DFT results

## rubidium dibromoiodate [R3̄m, rhombohedral]
HSE06 results
D_calc: 2.774 g/cm^3
average distance from each atom to its closest neighbor: 2.909 Å
cell length a: 5.621 Å
unit-cell edge length c: 24.43 Å
mean bond length between the Rb site and its 6 nearest neighbours: 3.521 Å
experiment: RbIBr2 (orthorhombic, Pnma): density = 3.84 g/cm³

## methane [I4̄3m, cubic], under an applied pressure of 1 GPa
optB88-vdW results
V/N: 7.1 Å^3/atom

## AgCu [R3̄m, rhombohedral], uniaxial [0001] strain of +1.5%
r2SCAN+rVV10 results
calculated band gap: 0.00 eV

## Al₃CuNi₂Y₃ [P6̄2m, hexagonal]
SevenNet-0 (machine-learned potential) results
remark: without LO-TO splitting
top zone-centre optical mode: 274 cm⁻¹

## FeGaNi₂ [I4/mmm, tetragonal], in the FePt₂Ga lattice
r²SCAN results
N(E) within ~0.2 eV of E_F: 0.687 states/eV per atom
mean carrier speed at the Fermi energy: 3.586 10⁵ m/s
near-E_F spin polarization: -51.96 %
maximum spin magnetic moment on a single atom: 3.306 Bohr magnetons

## AuCu₃S₂ [R32, rhombohedral], uniaxial [0001] strain of +4.5%
mBJ results
calculated band gap: 1.54 eV

## SiZn₈ [I4/mmm, tetragonal]
PET-OMAD-S (machine-learned potential) results
lowest optical-branch frequency at the BZ center (negative for an imaginary mode): 74.35 cm⁻¹

## Ba₂MgO₆S [Fm3̄m, cubic]
SevenNet-0 (machine-learned potential) results
lowest optical-branch frequency at the BZ center (negative for an imaginary mode): -333.6 cm⁻¹

## cesium monoxide [Pnnm, orthorhombic]
PBEsol results
total-energy difference E − E_R3̄m: 67.55 meV atom⁻¹

## MnPd2Al4 [R-3m]
PET-OMat-S (machine-learned potential) results
remark: without LO-TO splitting
top zone-centre optical mode: 317 cm⁻¹

## scandium(III) oxide [Pbca, orthorhombic]
HSE06 results
enthalpy of formation: -3.70 eV per atom
experiment: Sc2O3 (Ia-3): formation enthalpy = -1908 kJ/mol, or -3.956 eV/atom (298 K, Kubaschewski thermochemical tables)

## BiO₆Pb₂Sc [Fm3̄m, cubic]
SevenNet-0 (machine-learned potential) results
V/N: 14.6 Å^3/atom